Simulation summary

According to revPBE, ordered InSb0.25As0.75 (P-43m) has a mean atomic volume of 32.1 Å³ per atom.

According to DFT-LDA, α-cristobalite SiO2 has a mean atomic volume of 12.6 Å³ per atom. As measured, SiO2 (P41212) has a volume of 14.27 Å³/atom (diffraction).

According to RPBE, AgNiIn (I4mm) has a mean atomic volume of 17.3 Å³ per atom.

According to PET-OMAD-S (machine-learned potential), ordered Hf0.5Ti1.5N (Amm2) has a mean atomic volume of 12.8 Å³ per atom.

According to GGA-PBEsol, AlSb (Cmcm) has a mean atomic volume of 22.9 Å³ per atom. When AlSb (F-43m) is measured, the volume is 28.86 Å³/atom (diffraction).

According to PET-OMat-S+D3(BJ) (machine-learned potential), ordered In0.5Al0.5As0.5Sb0.5 (Pm) has a mean atomic volume of 28.6 Å³ per atom.

At the SevenNet-0 (machine-learned potential) level, InBAl2P4 (Pmm2) shows a mean atomic volume of 19.3 Å³ per atom.

At the DFT-LDA level, LaYV2O8 (I-4m2) shows a mean atomic volume of 13.7 Å³ per atom.